Calculated properties

With r²SCAN, we obtain for CoPdNi4 in Cmmm (biaxially strained by +2.25% in the (001) plane, cell otherwise fixed) a net magnetic moment of 0.90 μB per atom.
With LDA (VWN), we obtain for Ti3Mn2Fe in P4/mmm (biaxially strained by +3% in the (001) plane) a net magnetic moment of 0.14 μB per atom.
Calculations on PdCo8 in I4/mmm with r²SCAN yield a net magnetic moment of 1.69 μB per atom.
Calculations on Co3PtN in Pm-3m (-2% biaxial strain in the (001) plane) with vdW-DF-cx yield a net magnetic moment of 0.97 μB per atom.
Calculations on NbMn4In in F-43m with LDA yield a net magnetic moment of 0.36 μB per atom.
With BEEF-vdW, we obtain for Cr2InGaO6 in Pm (in the unit cell of Mo2InGaO6) a net magnetic moment of 0.58 μB per atom.
Calculations on orthorhombic CuGeO3 in Pmma (-1.5% uniaxial strain along [010], other dimensions held) with TASK (remark: not the ground state) yield a net magnetic moment of 0.20 μB per atom.
With HSE06, we obtain for TaVAu10 in Imm2 (remark: not the ground state) a net magnetic moment of 0.22 μB per atom.
With HSE06, we obtain for Hf2VW in Fm-3m (on the lattice of Nb2VW) a net magnetic moment of 0.77 μB per atom.
Calculations on L10 NiFe (under uniaxial strain of -3% in the [100] direction) with GGA-PBEsol yield a net magnetic moment of 1.54 μB per atom. Experimentally, unstrained Fe0.5Ni0.5 (alloy, Fm-3m) has a saturation moment per atom of 1.69 μB (experimental value quoted from Swartzendruber et al.).
Calculations on BaSrCo3O5 in Amm2 with GGA-PBEsol yield a net magnetic moment of 0.41 μB per atom.
Calculations on Ba2RuBO6 in Fm-3m with rSCAN (remark: not the ground state) yield a net magnetic moment of 0.30 μB per atom.
With BEEF-vdW, we obtain for LaPdMnGe2 in I-4m2 (pressure: 20 GPa) a net magnetic moment of 0.70 μB per atom.
Calculations on NaTbO2 in I4_1/amd (biaxially strained by -0.5% in the (001) plane) with LDA (VWN) yield a net magnetic moment of 1.50 μB per atom.
With r²SCAN, we obtain for CsNdS2 in P6_3/mmc (biaxially strained by +3% in the (0001) plane, cell otherwise fixed) a net magnetic moment of 0.75 μB per atom.
With PBEsol+SOC, we obtain for PtCo2NiGe2 in Pmm2 a net magnetic moment of 0.22 μB per atom.
Calculations on FeC2N2S2 in C2/m (under uniaxial strain of +0.75% in the [100] direction) with rVV10 (remark: not the ground state) yield a net magnetic moment of 0.57 μB per atom.
Calculations on FePb2 in P42/mnm with LAK (remark: not the ground state) yield a net magnetic moment of 0.88 μB per atom.
Calculations on CrMoPt8 in P4/m with r2SCAN+SOC yield a net magnetic moment of 0.22 μB per atom.
With r²SCAN, we obtain for Ti2W3C2N3 in P3m1 a net magnetic moment of 0.14 μB per atom.
Calculations on BeMn3Te4 in Cm with r²SCAN yield a net magnetic moment of 0.00 μB per atom.
With PBEsol+SOC, we obtain for CoNi7 in Fm-3m a net magnetic moment of 0.74 μB per atom.
With HSE06, we obtain for FeAlO4 in P2_1/c (remark: not the ground state) a net magnetic moment of 0.50 μB per atom.
Calculations on MnCo4Pd in P2/m with r²SCAN yield a net magnetic moment of 1.93 μB per atom.
With rVV10, we obtain for V4Se5S3 in Cm a net magnetic moment of 0.24 μB per atom.
With AM05, we obtain for NaRhF6 in R-3 (biaxially strained by -1.6% in the (0001) plane) a net magnetic moment of 0.25 μB per atom.
Calculations on L21 TiCo2Ge (biaxially strained by +2% in the (110) plane) with r²SCAN yield a net magnetic moment of 0.50 μB per atom. Experiment gives unstrained TiCo2Ge (L2_1, Fm-3m) a saturation moment per atom of 0.485 μB.
With AM05, we obtain for Zn3Pt6CoNi2 in C2/m (in the unit cell of Mg3Pt6CoNi2) a net magnetic moment of 0.32 μB per atom.
With GGA-PBEsol, we obtain for CsCl-type CoSi in Pm-3m (-2.25% biaxial strain in the (001) plane, other dimensions held) a net magnetic moment of 0.21 μB per atom.
Calculations on Rb2VF4 in I4/mmm (biaxially strained by +0.5% in the (001) plane) with WC yield a net magnetic moment of 0.00 μB per atom.
With LDA, we obtain for Fe2Co in P-3m1 (-1.5% biaxial strain in the (0001) plane) a net magnetic moment of 2.25 μB per atom.
Calculations on Ce3GaO in Pm-3m with MS-PBEl yield a net magnetic moment of 0.39 μB per atom.